DFT results

| formula | space group | system | theory | remark | result | lab value |
|---|---|---|---|---|---|---|
| perovskite potassium magnesium trifluoride | - | - | PBEsol, at 300 K with vibrations, on the crystal relaxed again in that | - | atomic volume 13.0 Å^3/atom | volume 12.70 Å³/atom (diffraction) |
| Ca10Ge16B6O51 | Pba2 | - | DFT (PBEsol) | - | lattice parameter along the a axis 15.084 Å; b lattice parameter 26.324 Å; c-axis lattice parameter 4.724 Å | - |
| Na3VB6O13 | P212121 | - | RPBE | it relaxed far from the starting structure | enthalpy of formation -2.26 eV atom⁻¹ | - |
| cubic strontium fluoride | Fm-3m | - | r2SCAN+rVV10 | - | highest zone-center phonon frequency with LO-TO splitting 394 1/cm; zone-center LO phonon frequency 394 1/cm | zone-centre LO phonon 375 cm⁻¹ |
| dimolybdenum nitride | I41/amd | - | optB86b-vdW | - | net magnetic moment μ 0.00 μ_B/atom | - |
| NaFeO2 | Pna21 | - | RPBE | - | calculated band gap 1.72 eV | - |
| lanthanum tritelluride | Cmcm | - | r2SCAN0 | - | enthalpy of formation -1.33 eV atom⁻¹ | - |
| 2-manganese tetraphosphide | P-1 | - | rVV10 | - | lattice parameter along the a axis 5.168 Å; b lattice parameter 5.897 Å; c-axis lattice parameter 5.926 Å; lattice angle α 107.18 degrees; angle β between lattice vectors a and c 115.87 degrees; lattice angle γ 93.68 degrees | a = 5.861, b = 5.104, c = 5.836 Å (diffraction, on the paper's own axes) |
| alpha-germanium monotelluride | R3m | - | B3LYP | it relaxed far from the starting structure | enthalpy of formation -0.07 eV atom⁻¹ | formation enthalpy -7.8 kcal/mol (298 K) |
| α-magnesium bismuthide | - | - | PBE+D3 | - | modulus of elasticity in shear (isotropic) 18.0 GPa; isotropic modulus of elasticity E 47.2 GPa; ν (polycrystalline) 0.310; elastic stiffness c11 66.3 GPa; elastic stiffness c12 36.1 GPa; elastic stiffness c13 23.0 GPa | shear modulus 13.4 GPa (resonant ultrasound spectroscopy), Young's modulus 36 GPa (by resonant ultrasound spectroscopy) |
| intermetallic Ti2Ga | P63/mmc | - | r2SCAN+D3 | - | spin moment at the Ti site 0.99 μB | - |
| rhombohedral LN | R3c | - | AM05 | - | atomic volume 10.6 Å^3/atom | volume 10.62 Å³/atom (293 K, diffraction) |
| wurtzite magnesium telluride | P63mc | using the r2SCAN-rVV10 relaxed structure | GLLB-SC | - | calculated band gap 4.59 eV | band gap 3.49 eV (β, wurtzite, direct) |
| Th7Rh3 | P63mc | - | RPBE | - | enthalpy of formation -0.59 eV atom⁻¹ | formation enthalpy -757.3 kJ/mol, or -0.7849 eV/atom (hexagonal, 298 K) |
| NaH3Se2O6 | P21/c | - | vdW-DF3-opt2 | - | enthalpy of formation -1.11 eV atom⁻¹ | formation enthalpy -1.1372 eV/atom (single crystal, 298.15 K, solution/reaction calorimetry) |
| intermetallic LuCo3 | R-3m | - | PET-OMat (a learned potential that was trained on PBE), at its own relaxed structure and not DFT's | - | enthalpy of formation -0.23 eV atom⁻¹ | - |